La4CoBi2 (I4/mmm) / r²SCAN+rVV10 / volume: 31.7 Å³ per atom
BaPb(BO3)2 (R-3) / r²SCAN / volume: 13.7 Å³ per atom
beta-sodium azide / r²SCANh / volume: 14.3 Å³ per atom
TiGe2O6 (C2/c) / r²SCAN / volume: 12.9 Å³ per atom
Zr2PdSb3 (P-4m2) / r²SCAN+rVV10 / volume: 22.3 Å³ per atom
Mg2RuSn (Fm-3m) / r²SCAN / volume: 17.9 Å³ per atom
AgZn(SeO4)2 (C2/m) / r²SCAN / volume: 13.3 Å³ per atom
CsCl-type YRh / r²SCAN / volume: 19.9 Å³ per atom; vs experiment: volume 19.77 Å³/atom (diffraction)